Calculated properties

With DFT (r2SCAN), we obtain for HfPbS3Te (P3m1) (on the lattice of HfSnS3Te) a density of electronic states g(E) within roughly 0.2 eV on either side of the Fermi level of 0.469 states/eV per atom. Calculations on Sb3AlN3P (P3m1) (on the lattice of In3AlN3P) with DFT (r2SCAN) yield a density of electronic states g(E) within roughly 0.2 eV on either side of the Fermi level of 0.322 states/eV per atom. With optB88-vdW, we obtain for As2TeSeCl2 (P-1) a directionally averaged hole effective mass (harmonic mean) of 0.692 m₀, a Hill shear modulus of 10.30 GPa, a Young's modulus (Voigt–Reuss–Hill average) of 27.26 GPa, a highest phonon frequency at q = 0 for the cell used in the calculation of 249.2 cm^-1 and a Poisson's ratio (Voigt–Reuss–Hill average) of 0.323. With DFT (r2SCAN), we obtain for Cs2CaCd2Te4 (C2/m) a volume per atom of 38.8 A^3/atom. Calculations on K2TlVSe4 (I-42m) (+2% [001] uniaxial strain) with DFT-PBEsol yield a volume per atom of 29.6 A^3/atom. Calculations on Si2STeSe2 (Cm) with r2SCAN+D3(BJ) yield a calculated smallest valence-to-conduction band gap at the same k-point of 1.888 eV. With PBEsol+D3, we obtain for SnSTe (I212121) (-1% uniaxial strain along [100]) (remark: doubtful: it relaxed to a cell whose proportions differ from the given one's by over 8%) a calculated smallest valence-to-conduction band gap at the same k-point of 0.336 eV. Calculations on weberite-type La3TaO7 with DFT-PBEsol (remark: without LO-TO splitting) yield a highest-frequency Γ mode without LO–TO splitting of 841 cm^-1. With optB88-vdW, we obtain for Sr2Au3Pb (R-3m) a density of electronic states g(E) within roughly 0.2 eV on either side of the Fermi level of 0.449 states/eV per atom. With rigid-ion Morse (force field), we obtain for Ca4ZnO5 (I4) a volume per atom of 12.8 A^3/atom. Calculations on Sc2TiO5 (Cmcm) with DFT (r2SCAN) (remark: without LO-TO splitting) yield a highest-frequency Γ mode without LO–TO splitting of 780 cm^-1. Calculations on VB2 (R-3m) (in the unit cell of WB2) with PBEsol+DMFT yield a highest long-lived on-site d-electron moment in the paramagnetic (PM) phase of 0.099 Bohr magnetons, an instantaneous d-shell moment (maximum over sites) of 1.793 Bohr magnetons and an effective mass enhancement of 1.216. Calculations on SrPt3In2 (P6/mmm) (on the lattice of SrPt3Al2) with rev-vdW-DF2 yield a calculated band-gap energy of 0.00 eV. Calculations on TiS2 (P42/mnm) (at 2 GPa) with PET-MAD-S 1.6 (machine-learned potential) (remark: without LO-TO splitting) yield a highest-frequency Γ mode without LO–TO splitting of 411 cm^-1. Calculations on Nb2Pd (I4/mcm) (on the lattice of Nb2Ni) with hybrid DFT (HSE06) yield a calculated band-gap energy of 0.00 eV. With PET-OMAD-S (machine-learned potential), we obtain for Bi2O2Se (I4/mmm) a volume per atom of 18.2 A^3/atom. When Bi2O2Se (I4/mmm) is measured, the volume is 18.49 Å³/atom (diffraction). Calculations on CdLa2PbO6 (R3) with DFT-PBEsol yield an elastic modulus C33 of 98.98 GPa, an elastic modulus C44 of 33.26 GPa, a Poisson's ratio (Voigt–Reuss–Hill average) of 0.344, a vL (polycrystal) of 4.448 km/s, a shear sound speed (polycrystalline) of 2.169 km/s and a ΘD (elastic) of 292.9 K. Calculations on quaternary Heusler MnCoNiSn (F-43m) with LDA+SOC yield a density of electronic states g(E) within roughly 0.2 eV on either side of the Fermi level of 0.931 states/eV per atom, a largest single-site spin moment (m_max) of 3.276 Bohr magnetons and a maximum magnitude of the site-projected orbital moment of 0.048 Bohr magnetons. With evGW0@PBEsol, we obtain for Ca3SSe2 (Immm) a calculated band-gap energy of 3.85 eV. With r2SCANh, we obtain for ZrGe2O6 (Cm) a calculated band-gap energy of 5.34 eV. Calculations on ordered Si0.125Ge0.875 (P-4m2) (-3% [110] uniaxial strain) with Tersoff (force field) yield a volume per atom of 22.0 A^3/atom. Calculations on M-YTaO4 (uniaxial strain ∥ [100]: +3%, transverse dimensions constant) with hybrid DFT (HSE06) yield an average nearest-neighbor distance of 1.966 Å, a minimum first-shell coordination distance d_min of O of 1.863 Å and a longest O bond length in the first coordination shell of 1.931 Å. Calculations on BaAu2Ga2 (I4/mmm) with HSE12s yield a lowest zone-center optical phonon frequency (negative if imaginary) of 55.42 cm^-1. Calculations on TaMo4 (I4/m) with hybrid DFT (HSE06) yield a volume per atom of 15.9 A^3/atom. Calculations on HfZnIn2 (C2/m) with r2SCAN+D3(BJ)-ATM+SOC yield a calculated band-gap energy of 0.00 eV. Calculations on AgCuZnGeSe4 (I-4) with DFT (LDA) (remark: doubtful: it includes the strain energy of another functional's geometry) yield a formation enthalpy of -0.28 eV/atom. With PET-OMat-S (machine-learned potential), we obtain for B3N2P (I-4m2) (+3% [100] uniaxial strain) a volume per atom of 7.8 A^3/atom. Calculations on NaMoTl2F6 (Fm-3m) with hybrid DFT (HSE06) yield a magnetic moment per atom of 0.30 Bohr magnetons per atom. Calculations on AlTe (C2/m) with HISS+SOC yield a calculated band-gap energy of 2.28 eV. Calculations on LiSePS (Pm) with hybrid DFT (HSE06) yield a volume per atom of 19.4 A^3/atom. With hybrid DFT (HSE06), we obtain for K2Ag2SeTe (P-6m2) a calculated smallest valence-to-conduction band gap at the same k-point of 0.719 eV and a directionally averaged hole effective mass (harmonic mean) of 0.218 m₀. With HSE06+D3(BJ), we obtain for In3GaSe2S2 (Cm) (at 6 GPa) a lowest zone-center optical phonon frequency (negative if imaginary) of 51.82 cm^-1.